Computed values

Within r2SCAN+rVV10, rhombohedral K2Ba2O3 (R-3m, No. 166) is found to have a compression modulus of 47 GPa.

a (21-34)-oriented rhombohedral Ti6TaRu7 surface (R-3, No. 148) was studied in r2SCAN, where its E_surf equals 2.93 J m⁻².

Within r2SCAN, Co3Ni (Pm-3m) is found to have a modulus of elasticity in shear of 86 GPa and an elastic modulus (E) of 228 GPa.

monoclinic CaVSi2O6 (C2/c, No. 15) (element: V) was studied in PBEsol+U+V, where its average linear-response Hubbard U equals 6.54 eV, its linear-response inter-site V averaged over the ligands equals 1.11 eV and its PBEsol+U+V d-orbital weight at the VBM equals 73 %.

Within the study of adsorption in HSE06+D4 (starting from r2SCAN's structures), a (001)-oriented orthorhombic Zr3Ga surface (Pmma, No. 51) is found to have a H adsorption energy (HSE06+D4) of -0.50 eV.

Within r2SCAN+rVV10, a (012)-oriented triclinic (N2O)(SO2F2)2 surface (P1, No. 1) is found to have an E_surf of 0.10 J m⁻².

Within r2SCAN, trigonal KTi17Ta3C14O10 (P-3m1, No. 164) is found to have a ρ of 5.37 g/cm3, a formation energy ΔE_cp relative to the most competing phases of 55 meV per atom, a cohesive energy of 7.06 eV per atom and a density of states at the Fermi level of 0.26 per eV per atom.

Within r2SCAN+rVV10, wurtzite InSb (P63mc) is found to have an atomic volume of 34.6 Å³/atom. In the lab, InSb (F-43m) shows a volume of 34.12 Å³/atom (diffraction).